Calculated properties

DFT (r2SCAN) predicts that Fe7Ru in Im-3m has an E_f of 0.02 eV/atom. DFT (r2SCAN) gives ordered Li0.5Na0.5Cl0.5Br0.5 in R3m (+3% biaxial strain in the (0001) plane) a computed band gap Eg of 5.27 eV. HSE06@PBE predicts that AlNO4 in P2_1 has a computed lowest direct band-gap energy E_dir of 7.819 eV. MACE-MPA-0 (machine-learned potential) gives CrMoN2 in P-3m1 a G_VRH of 191.5 GPa, a Young's modulus E in the Hill approximation of 497.1 GPa, a stiffness matrix element C11 of 628.0 GPa, a stiffness matrix element C12 of 268.3 GPa, a stiffness matrix element C13 of 291.6 GPa and a stiffness matrix element C33 of 755.2 GPa. PW91 predicts that HgZnSiTe4 in I-4 has a volume of 33.2 Å^3/atom. DFT (PBE) predicts that ordered Ge1.5Si1.5N4 in R3 (-1.2% biaxial strain in the (0001) plane) has a computed lowest direct band-gap energy E_dir of 3.090 eV. PBE0@PBE gives Mg6S4TeSe in P3 (-3.6% biaxial strain in the (0001) plane, other dimensions held) a computed lowest direct band-gap energy E_dir of 4.498 eV. PET-OMat-S (machine-learned potential) predicts that TiSn3S4Te4 in R3m has an E_f of -0.41 eV/atom. MACE-MPA-0 (machine-learned potential) gives AuAg7InPb in Pm a volume of 20.1 Å^3/atom. DFT (PBEsol) gives roquesite (copper indium sulfide) a volume of 20.8 Å^3/atom. In experiments on it, the volume is 21.20 Å³/atom (diffraction). PBE+U gives Cu2ScAlO4 in C2/m a CBM effective mass of 0.58 mₑ. vdW-DF predicts that In2NAs in P3m1 has an E_f of 0.06 eV/atom. PET-MAD-S 1.6 (machine-learned potential) gives Ga2PAs in C2 an E_f of -0.47 eV/atom. DFT (PBEsol) predicts that BaTiS2H2 in Pmm2 (on the lattice of BaTiSe2H2) has a computed band gap Eg of 0.73 eV. PET-OMat-S (machine-learned potential) gives In2GaNSb2 in P3m1 a volume of 26.9 Å^3/atom. DFT (PBE) predicts that Mg3Cu4O7 in R3m has a density of states within about 0.4 eV of the Fermi energy of 0.657 states/eV per atom, a DOS spin polarization near EF of -11.35 % and a largest atomic spin magnetic moment of 0.357 μB.